DFT results

Compound, Space group, System, Functional, Remark, Result, experiment
monoclinic ordered Hf0.5Zr0.5O2, P21/c, -, PET-MAD-S 1.6 (machine-learned potential), -, V/N 12.7 Å3/atom, -
trigonal ZnSiN2, P3m1, +3% biaxial strain in the (11-20) plane, GW (G₀W₀@PBE), -, calculated lowest direct band-gap energy E_dir 1.299 eV, -
trigonal ordered Ga0.5In0.5AlO3, P-3m1, -, GW (G₀W₀@PBE), -, calculated VBM–CBM gap 4.56 eV, -
Bi4S3Te3, Immm, at 2 GPa, PET-OMat-S (machine-learned potential), -, V/N 28.5 Å3/atom, -
cubic LaSe, Fm-3m, on the lattice of LaS, DFT-PBE, without LO-TO splitting, ω_max(Γ) 215 1/cm, -
trigonal ordered WZrS2.5Se1.5, P3m1, -, vdW-DF-cx, -, average DOS within approximately ±0.4 eV of the Fermi level 0.222 states/eV per atom, -
rutile VO2, P42/mnm, -0.8% biaxial strain in the (100) plane, SevenNet-0 (machine-learned potential), -, V/N 10.3 Å3/atom, unstrained VO2 (P42/mnm): volume 9.77 Å³/atom (diffraction)
BiAsSe4, I41/a, -, DFT-PBEsol, -, formation energy from the elements 0.03 eV atom⁻¹, -
tetragonal CdPb3SeTe3, P4/mmm, -, DFT-PBEsol, -, V/N 30.7 Å3/atom, -
trigonal Cd4Mg2S3Se3, P3m1, -, DFT-PBE, -, m_e* 0.13 m₀, -
orthorhombic ordered HfSn0.5Ge0.5O4, Cmmm, -, DFT-PBEsol, -, formation energy from the elements -2.67 eV atom⁻¹, -
Cd3HgZn2S6, Cm, -, HSE06@PBE, -, calculated VBM–CBM gap 1.88 eV, -
orthorhombic ordered W0.5Mo0.5, Cmmm, -1% biaxial strain in the (001) plane, MACE-MPA-0 (machine-learned potential), -, E_strain 5.416 meV per atom; avg. in-plane stress (+ = tension) -5.600 GPa, -
orthorhombic Ag3Cl2Br, Immm, -, revPBE, doubtful, hole effective mass m_h* harmonically averaged over directions 0.796 m₀, -
monoclinic ordered Cd0.5Hg0.5S0.25Te0.75, Pm, -2.4% biaxial strain in the (100) plane, DFT-PBEsol, -, maximum first-shell bond length around mercury 2.820 Å; strain along the (100) plane normal 3.345 %, -
HgZnTe2, P63mc, -, r2SCAN+SOC, -, calculated lowest direct band-gap energy E_dir 0.158 eV, -
tetragonal Ag2InTaO5, P4mm, at 10 GPa, DFT-PBE, -, calculated VBM–CBM gap 0.00 eV, -
trigonal ordered W0.5Mo0.5N, P-3m1, -, PET-OMAD-S (machine-learned potential), -, elastic constant C44 296.5 GPa, -
NbS2, -, 2D sheet, DFT-PBE, -, E_vac − E_F 6.06 eV, -
NbRhCo2, P4/mmm, -, PET-OMat-S (machine-learned potential), -, elastic constant C44 166.0 GPa; VRH Poisson's ratio 0.263; v_L (polycrystal) 6.246 km/s; polycrystalline shear wave velocity 3.541 km/s; Θ_D (elastic) 497.7 K, -
NiPdIn2, C2/m, on the lattice of NiAuIn2, DFT-PBEsol, -, average DOS within approximately ±0.4 eV of the Fermi level 0.475 states/eV per atom, -
trigonal InGa2As3, P3m1, -0.8% biaxial strain in the (10-10) plane, GFN1-xTB (tight binding), -, lowest optical phonon frequency at Γ (imaginary shown as negative) 23.25 1/cm, -
wurtzite SiC, -, -0.75% biaxial strain in the (0001) plane, GFN1-xTB (tight binding), -, lowest optical phonon frequency at Γ (imaginary shown as negative) 233.9 1/cm, -
tetragonal BaTiO3, P4mm, -, GW (G₀W₀@PBE), -, calculated VBM–CBM gap 3.30 eV, "band gap 3.2 eV (tetragonal, approximate)"